Computed values

Task: estimate the MACE-MPA-0+D3(BJ) (machine-learned potential) result for a neutral oxygen vacancy (VO) in trigonal barium antimonate (BaSb2O6) (space group #162) (27-atom cell, chemical potentials of the pure elements).
Answer: formation energy 4.32 eV

Task: estimate the GGA-PBEsol result for orthorhombic Co2NiSi6(100) surface (space group #71) (3.8 Å thick layer).
Answer: work function 4.79 eV

Q: What does WC give for a substitutional cadmium impurity at the sodium site (CdNa) in rhombohedral sodium yttrium sulfide (NaYS2) (space group #166) (14.3% Cd substitution)?
A: The calculated widest gap near the Fermi level is 2.084 eV and the calculated gap between filled and empty levels is 0.000 eV.
In the lab, NaYS2 (R-3m) shows a band gap of 4.01 eV (doped, band edge in photoluminescence excitation).

Q: What does PBE+D4 give for the (11-20) surface of trigonal silver subfluoride (Ag2F) (space group #164) (5.8 Å thick layer)?
A: The density of states within about 0.2 eV of the Fermi level is 0.164 states/eV per atom.

Task: estimate the rev-vdW-DF2 result for a two-dimensional structure of trigonal ferric chloride (FeCl3) (space group #149) (1-layer slab).
Answer: calculated band gap 0.24 eV

Q: What does MACE-MPA-0 (machine-learned potential) give for a two-dimensional structure of monoclinic WMo2SnTe8 (space group #6) (1-layer slab) (remark: doubtful: it includes the strain energy of another functional's geometry)?
A: The formation energy is -0.08 eV per atom.

Q: What does GFN1-xTB (tight binding) give for germanium (Ge)?
A: The shear modulus (Hill average) is 32.15 GPa, the Young's modulus (Hill average) is 83.57 GPa, the elastic constant C11 is 103.5 GPa, the elastic constant C12 is 52.61 GPa, the elastic constant C44 is 37.60 GPa and the Poisson's ratio (Hill average) is 0.300.
Measurements on Ge (Fd-3m) find a shear modulus of 52 GPa (300 K, sqrt(C44(C11-C12)/2) from single-crystal constants), a Young's modulus of 138 GPa, a C11 of 126 GPa (cubic, single crystal), a C12 of 48.3 GPa (single crystal, 300 K), a C44 of 67 GPa (cubic, single crystal, 298 K, adiabatic) and a Poisson's ratio of 0.273 (300 K).

Task: estimate the GGA-PBEsol result for tetragonal Th2Cu(101) surface (space group #140) (6.7 Å thick layer).
Answer: surface energy 1.42 J/m²